Within GGA-PBEsol, SnGeCSi9 in Cm is found to have a density of states N(E) averaged over approximately E_F ± 0.4 eV of 0.130 states/eV per atom. When Cu (Fm-3m) is measured, the mean surface energy is 1.78 J/m². fcc Cu(001) (slab thickness = 7.3 Å) was studied in EAM (force field), where its specific surface energy equals 1.29 J/m2. A 2D form of SnZrSe3S was studied in GGA-PBEsol, where its E_mix (reference: ZrSnS4 and ZrSnSe4 sheets of the same type) equals -4.816 meV/atom. AlWN2 in #156 was studied in GGA-PBEsol, where its Θ_D (elastic) equals 506.3 K. AlLiSr in #194 was studied in GGA-PBEsol, where its average volume per atom equals 27.6 Å³/atom. A neutral bromine self-interstitial (Br_i) in CaH12O6Br2 in #150 (42-atom supercell, referenced to the pure elements) was studied in GGA-PBEsol, where its defect formation enthalpy ΔH_f equals 1.17 eV. Within LDA, a lead substitutional on aluminum (Pb_Al) (next to 1 Cu and 3 Ru) in Al4CuRu in #166 (1/16 substitution) is found to have a unit cell dimension a of 4.038 Å, a lattice parameter c of 20.61 Å, an avg. dopant–NN distance (4 neighbors) of 2.660 Å and an atomic volume change ΔΩ/Ω_0 of 1.838 %. A 2D form of ordered Si0.5Ge0.5C was studied in GGA-PBE, where its conduction band minimum below the vacuum level equals 2.64 eV. ordered Mg0.5Cd0.5S in #8 was studied in PET-OMAD-S (machine-learned potential), where its average volume per atom equals 23.6 Å³/atom. InAu3(100) in #59 (slab thickness = 7.1 Å) was studied in GGA-PBE, where its vacuum work function equals 4.65 eV. Within r²SCAN, Ni2RuSi6(100) in #139 (slab thickness = 7.8 Å) (remark: doubtful: it includes the strain energy of another functional's geometry) is found to have a specific surface energy of 1.39 J/m2. Within GGA-PBE, ordered In0.5Ga0.5AlO3(10-10) in #164 (slab thickness = 5.5 Å) is found to have a conduction band minimum below the vacuum level of 4.52 eV. Neutral antisite magnesium on the silicon sublattice (Mg_Si) in Al2MgSiO6 in #164 (supercell of 40 atoms) was studied in HSE, where its calculated maximum bandgap in the neighbourhood of the Fermi energy equals 4.741 eV, its calculated E_LUMO − E_HOMO equals 0.000 eV, its total spin moment per cell equals 1.985 Bohr magnetons and its max. atomic spin moment m_s equals 0.226 Bohr magnetons. BiSi15 in P1 (middle pair) was studied in r²SCAN (remark: doubtful: the reference from which the result counts may be unsound), where its binding energy E_b of the defect pair (negative for attraction) equals 0.305 eV. A (0001)-oriented slab of NbLiO3 (t ≈ 9 Å, outermost Li atoms replaced with Na) was studied in GGA-PBE, where its ionization potential equals 4.81 eV. Within r²SCAN, a 2D form of CrI2Cl is found to have an ionization potential of 6.40 eV. Mo in Im-3m was studied in LDA, where its density of states N(E) averaged over approximately E_F ± 0.4 eV equals 0.608 states/eV per atom. ordered CdSe0.5S0.5(100) in #31 (slab thickness = 6.4 Å) was studied in HSE06@PBE, where its conduction band minimum below the vacuum level equals 3.94 eV. A sheet of W2MoS5Se in Cm (2 layers) was studied in r2SCAN+D3(BJ) (remark: doubtful), where its conduction band minimum below the vacuum level equals 4.39 eV. A cadmium substitutional on indium (Cd_In) (site 1 of 2) in ordered In0.5Ga0.25Al0.25N in #82 (1/8 substitution) was studied in GGA-PBE, where its unit cell dimension a equals 4.780 Å, its lattice parameter c equals 9.392 Å, its avg. dopant–NN distance (4 neighbors) equals 2.254 Å and its atomic volume change ΔΩ/Ω_0 equals 0.354 %. ordered Hf1.5Ti0.5CN(110) in #99 (slab thickness = 11.4 Å) was studied in vdW-DF-C09 (remark: doubtful: it includes the strain energy of another functional's geometry), where its specific surface energy equals 1.98 J/m2. Within r2SCAN+rVV10, an iodine substitutional on tellurium (I_Te) (site 6 of 7) in ordered WSe0.25Te1.75 in #8 (1/14 substitution) is found to have a unit cell dimension a of 29.14 Å, a unit-cell parameter b of 3.504 Å, a lattice parameter c of 6.065 Å, an avg. dopant–NN distance (3 neighbors) of 2.758 Å and an atomic volume change ΔΩ/Ω_0 of 0.587 %. Within GGA-PBE, ordered Sn0.5Si0.5C in #156 is found to have a reciprocal of the direction-averaged inverse hole effective mass of 0.459 mₑ, a Voigt–Reuss–Hill shear modulus of 114.4 GPa, a Young's modulus (Voigt–Reuss–Hill average) of 276.1 GPa, an elastic modulus C11 of 318.2 GPa and an elastic modulus C12 of 84.66 GPa. A neutral Sn vacancy in Ti5Sn3 in P63/mcm (32-atom cell) was studied in GGA-PBEsol, where its density of states N(E) averaged over approximately E_F ± 0.4 eV equals 1.043 states/eV per atom. Experiment gives GaSb (P63mc) a band gap of 0.84 eV (nanostructure, monochromated valence EELS onset). The (10-10) surface of wurtzite GaSb in P63mc (11.4 Å film) was studied in GGA-PBE, where its calculated smallest direct gap equals 0.640 eV. F substituting for O (site 2 of 3) in Ta2O5 in Cmmm (20% F) was studied in GGA-PBE (remark: doubtful: the moment doesn't fit the electron count, so bands are partly filled on this k-mesh), where its total spin moment per cell equals 0.877 Bohr magnetons and its max. atomic spin moment m_s equals 0.528 Bohr magnetons. Within PET-MAD-S 1.6 (machine-learned potential), GaInS3(10-10) in #155 (slab thickness = 3.7 Å) is found to have a specific surface energy of 0.07 J/m2. Within vdW-DF2, the (100) surface of WGeSi in Cmmm (7.0 Å film) (remark: doubtful: it includes the strain energy of another functional's geometry) is found to have a specific surface energy of 1.33 J/m2. Ru3NbTi2 in #65 was studied in PW91 (remark: doubtful), where its density of states N(E) averaged over approximately E_F ± 0.4 eV equals 0.621 states/eV per atom. Within GGA-PBE, L12 InAg3(111) (slab thickness = 7.3 Å) (remark: doubtful) is found to have a density of states N(E) averaged over approximately E_F ± 0.2 eV of 0.454 states/eV per atom. Within rVV10, a 2D form of Sn2GeZnO4 in #6 (number of layers: 2) (remark: doubtful) is found to have a conduction band minimum below the vacuum level of 2.90 eV. Within LDA, NbVN2(11-20) in #187 (slab thickness = 8.5 Å) is found to have a net spin moment of 0.11 μB per atom.